{"formula": "LuPtSn", "sg": "P-62m", "case": "+2% biaxial strain in the (0001) plane", "xc": "PBE", "V/N [Å3/atom]": 21.5}
{"formula": "ordered ZnS0.5Se0.5", "sg": "#156", "case": "-0.75% uniaxial strain along [0001]", "xc": "PBE", "V/N [Å3/atom]": 21.7}
{"formula": "TaMoS3Se", "sg": "#164", "case": "+1.2% uniaxial strain along [11-20]", "xc": "PBE+D3(BJ)", "V/N [Å3/atom]": 18.8}
{"formula": "Ga2SbF", "sg": "#166", "xc": "PBEsol", "V/N [Å3/atom]": 17.8}
{"formula": "MgZn6O7", "sg": "R3m", "case": "+2% biaxial strain in the (0001) plane", "xc": "rigid-ion Morse (force field)", "V/N [Å3/atom]": 12.0}
{"formula": "Na4SnO4", "sg": "P-1", "case": "-3% uniaxial strain along [001]", "xc": "PET-MAD-S 1.6 (machine-learned potential)", "V/N [Å3/atom]": 14.7, "expt.": "unstrained Na4SnO4 (P-1): volume = 15.05 Å³/atom (293 K, diffraction)"}
{"formula": "hexagonal GaP", "xc": "SevenNet-l3i5 (machine-learned potential)", "V/N [Å3/atom]": 20.9, "expt.": "GaP (F-43m): volume = 20.24 Å³/atom (diffraction)"}
{"formula": "RhO2", "sg": "#225", "xc": "MACE-MPA-0 (machine-learned potential)", "V/N [Å3/atom]": 9.6}
{"formula": "TaWSe4", "sg": "#187", "xc": "rev-vdW-DF2", "V/N [Å3/atom]": 21.3}
{"formula": "Fe2Ni", "sg": "I4/mmm", "case": "at 1.5 GPa", "xc": "PBE", "V/N [Å3/atom]": 11.4}
{"formula": "bcc Fe", "xc": "PBE", "V/N [Å3/atom]": 11.5, "expt.": "volume = 11.73 Å³/atom (diffraction)"}
{"formula": "MoMnB8", "sg": "#10", "xc": "PET-OMat-S (machine-learned potential)", "V/N [Å3/atom]": 7.9}
{"formula": "Ba2FeNbO6", "sg": "#123", "case": "+0.75% biaxial strain in the (001) plane", "xc": "PBEsol", "V/N [Å3/atom]": 13.3}
{"formula": "MgAl2PbO6", "sg": "#123", "case": "at 1.5 GPa", "xc": "PET-OMat-S (machine-learned potential)", "V/N [Å3/atom]": 10.5}
{"formula": "HgZnSiS4", "sg": "#82", "xc": "PW91", "V/N [Å3/atom]": 23.4}
{"formula": "ordered In0.5Ga0.5N", "sg": "#8", "xc": "PET-OMat-S (machine-learned potential)", "V/N [Å3/atom]": 13.8}
{"formula": "ordered Sn0.25Si0.75C", "sg": "#156", "xc": "PET-MAD-S 1.6 (machine-learned potential)", "V/N [Å3/atom]": 11.8}
{"formula": "ordered Sr0.25Ca0.75Si2", "sg": "#21", "case": "-3.6% uniaxial strain along [010]", "xc": "PBEsol", "V/N [Å3/atom]": 20.5}
{"formula": "8H-ZnS", "sg": "P63mc", "xc": "Stillinger-Weber (force field)", "V/N [Å3/atom]": 19.7, "expt.": "volume = 19.71 Å³/atom (8-layer polytype, diffraction)"}
{"formula": "ordered Ge1.5Si1.5N4", "sg": "#44", "case": "-1.5% biaxial strain in the (001) plane", "xc": "PET-MAD-S 1.6 (machine-learned potential)", "V/N [Å3/atom]": 8.9}
{"formula": "BiSbO4", "sg": "#65", "xc": "PET-MAD-S 1.6 (machine-learned potential)", "V/N [Å3/atom]": 14.3, "expt.": "BiSbO4 (C2/c): volume = 12.86 Å³/atom (293 K, diffraction)"}
{"formula": "Fe2Pt3", "sg": "R-3m", "case": "-1% biaxial strain in the (0001) plane", "xc": "LDA", "V/N [Å3/atom]": 13.5}
{"formula": "ordered Hf0.5Ti0.5O2", "sg": "#113", "xc": "SevenNet-l3i5 (machine-learned potential)", "V/N [Å3/atom]": 11.7}
{"formula": "BN", "sg": "F-43m", "case": "-2% biaxial strain in the (001) plane", "xc": "MACE-MPA-0 (machine-learned potential)", "V/N [Å3/atom]": 5.8, "expt.": "unstrained BN (F-43m): volume = 5.91 Å³/atom (diffraction)"}